MACE-MPA-0 (machine-learned potential) run on Pd4SiGe [P-6m2] finished: volume per atom = 14.9 Å^3/atom
DFT (LDA) run on Sn₂SiGe₃ [P3m1, No. 156] finished: volume per atom = 25.4 Å^3/atom
SevenNet-l3i5 (machine-learned potential) run on MoSiC2 [P63mc], +1% biaxial strain in the (0001) plane finished: volume per atom = 11.7 Å^3/atom
PET-MAD-S 1.6 (machine-learned potential) run on Sr₂TlAsI₂ [P6̄m2, No. 187], (0001)-plane biaxial strain: +2.25% finished: volume per atom = 38.9 Å^3/atom
DFT (r2SCAN) run on Cd₂SeTe [P4̄m2, No. 115] finished: volume per atom = 32.0 Å^3/atom
PET-OMAD-S (machine-learned potential) run on In₂GaN₂As [Imm2, No. 44] finished: volume per atom = 17.5 Å^3/atom
DFT-PBEsol run on LiAuSn₂ [P3̄m1, No. 164], uniaxially strained by -0.5% along [0001] finished: volume per atom = 21.9 Å^3/atom
CHGNet 0.3.0 (machine-learned potential) run on Pd₄SiGe₃ [P2₁/m, No. 11] finished: volume per atom = 16.2 Å^3/atom
PET-OMat-S (machine-learned potential) run on NaLaZr2O6 [Fm-3m] finished: volume per atom = 14.2 Å^3/atom
DFT-PBE run on SnGe₂ [Pnnm, No. 58] finished: volume per atom = 24.2 Å^3/atom
GFN1-xTB (tight binding) run on γ-CuI [F-43m], -2.25% biaxial strain in the (111) plane finished: volume per atom = 28.9 Å^3/atom [measured: unstrained CuI (F-43m): volume 27.74 Å³/atom (diffraction)]
DFT-PBE run on HfTiZr₂O₈ [I4̄2m, No. 121], uniaxially strained by +0.75% along [001] finished: volume per atom = 11.3 Å^3/atom
DFT-PBE run on NaAgO [Pnma, No. 62], at 8 GPa finished: volume per atom = 13.3 Å^3/atom [measured: NaAgO (I-4m2) at ambient pressure: volume 17.37 Å³/atom (diffraction)]
DFT-PBE run on Ru₂SnSeS₂ [Pc, No. 7], (010)-plane biaxial strain: -1% finished: volume per atom = 17.9 Å^3/atom
DFT-PBEsol run on TaNb₃Co₈ [P3m1, No. 156], AFM, alternating (112̄0) planes finished: volume per atom = 12.2 Å^3/atom
DFT-PBEsol run on hexagonal tungsten trioxide [P6/mmm, No. 191], uniaxially strained by +2% along [11̄00] finished: volume per atom = 15.3 Å^3/atom [measured: unstrained WO3 (P6/mmm): volume 14.99 Å³/atom (diffraction)]
DFT-PBE run on HoCoNi₈Pb₂ [I4₁/amd, No. 141] finished: volume per atom = 14.5 Å^3/atom
DFT (r2SCAN) run on SiSn [P-6m2] finished: volume per atom = 27.1 Å^3/atom
DFT-PBE run on TiWAl₂Co₂ [Pm, No. 6] finished: volume per atom = 13.4 Å^3/atom
DFT-PBE run on TlIn₂ [P6/mmm, No. 191] finished: volume per atom = 29.3 Å^3/atom
DFT (LDA) run on GeSi2N4 [Pm], -1.2% biaxial strain in the (100) plane finished: volume per atom = 10.7 Å^3/atom
DFT (r2SCAN) run on SnGe₂Si₃N₈ [Pm, No. 6], (010)-plane biaxial strain: -2.4% finished: volume per atom = 11.4 Å^3/atom
DFT (r2SCAN) run on TaNb7C4N4 [C2], +0.8% biaxial strain in the (001) plane finished: volume per atom = 11.3 Å^3/atom
MEAM (force field) run on PdNi [R3̄m, No. 166], (0001)-plane biaxial strain: +1% finished: volume per atom = 13.3 Å^3/atom
DFT-PBEsol run on HgBe₃S₂Se₂ [Pmm2, No. 25], (010)-plane biaxial strain: +1% finished: volume per atom = 18.3 Å^3/atom
PBE+U run on Pb₃NiNb₂O₉ [Cm, No. 8] finished: volume per atom = 14.0 Å^3/atom
PET-OMat-S (machine-learned potential) run on WTi₂SiO₈ [Pm, No. 6] finished: volume per atom = 10.4 Å^3/atom
DFT-PBE run on BaFe₂S₃ [Cmcm, No. 63], uniaxially strained by +1.5% along [100] (remark: doubtful) finished: volume per atom = 20.4 Å^3/atom [measured: unstrained BaFe2S3 (Cmcm): volume 21.70 Å³/atom (diffraction)]
Vashishta (force field) run on coesite (silica), (001)-plane biaxial strain: -4.5% finished: volume per atom = 11.0 Å^3/atom [measured: unstrained SiO2 (C2/c): volume 11.38 Å³/atom (diffraction)]
DFT-PBE run on Mn₂PdZn [P4/mmm, No. 123], (001)-plane biaxial strain: +1.2% (remark: not the ground state) finished: volume per atom = 14.8 Å^3/atom
DFT-PBEsol run on PtZrP₂ [P4/nmm, No. 129] finished: volume per atom = 15.7 Å^3/atom
DFT-PBE run on CdAl [R3̄m, No. 166] finished: volume per atom = 19.9 Å^3/atom